Computed values

Compound & Symmetry & Method & Volume [Å^3/atom] & expt. \\
\hline
Cs2KSbCl6 & Fm-3m & r2SCAN+rVV10 & 34 & - \\
Tl₄SeCl₂ & Cc, no. 9 & r2SCAN+rVV10 & 30 & - \\
K₃YF₆ (potassium hexafluoroyttrate) & Fm3̄m, no. 225 & r2SCAN & 20 & - \\
strontium zinc molybdenum nitride Sr₂ZnMoN₄ & I4̄, no. 82 & PBE & 16 & - \\
(CF₄)(ClF) & R3m, no. 160 & rev-vdW-DF2 & 17 & - \\
rubidium gallium oxide RbGaO₂ & P6̄2c, no. 190 & r2SCAN & 21 & - \\
scandium zirconium silicide ScZrSi₃ & Pmmn, no. 59 & r2SCAN & 17 & - \\
BaTl₂In₂ intermetallic & I4/mmm, no. 139 & r2SCAN & 32 & - \\
rhodium palladium hydride RhPdH₂ & R3̄m, no. 166 & r2SCAN & 8 & - \\
CaMg₂NiIn₂ intermetallic & Cmcm, no. 63 & r2SCAN & 22 & - \\
PaTaMo2 & Fm-3m & PBEsol & 18 & - \\
bismuth mercury sulfide Bi₂HgS₄ & Fd3̄m, no. 227 & r2SCAN & 27 & Bi2HgS4 (C2/m): volume 25.32 Å³/atom (diffraction) \\
titanium thallium carbide Ti₃TlC & Pm3̄m, no. 221 & r2SCAN & 15 & - \\
palladium thallium indium selenide Pd₃TlInSe₂ & R3̄m, no. 166 & PBE & 21 & - \\
magnesium osmium hydride Mg₂OsH₆ & Fm3̄m, no. 225 & r2SCAN+D3 & 8 & - \\
potassium barium phosphide K₆Ba₃P₄ & R3m, no. 160 & PBEsol & 32 & - \\
NbIrAs & Pnma & PBE & 16 & - \\
potassium copper sulfide K₃Cu₃S₄ & P6̄m2, no. 187 & r2SCAN & 25 & - \\
LiBF₄ (lithium borofluoride) & P6₃, no. 173 & r2SCAN+rVV10 & 15 & LiBF4 (P3121): volume 12.67 Å³/atom (200 K, diffraction) \\
Ni2BeZn2 & I4/mmm & r2SCAN & 11 & - \\
Na(NH₃)I & Cc, no. 9 & rev-vdW-DF2 & 20 & - \\
beryllium arsenide BeAs & I4₁/amd, no. 141 & r2SCAN & 16 & - \\
lanthanum silver silicide LaAg₂Si₂ & I4/mmm, no. 139 & r2SCAN & 20 & volume 19.63 Å³/atom (diffraction) \\
CsAsF₄ (cesium tetrafluoroarsenite) & P2₁, no. 4 & r2SCAN & 20 & volume 21.10 Å³/atom (diffraction) \\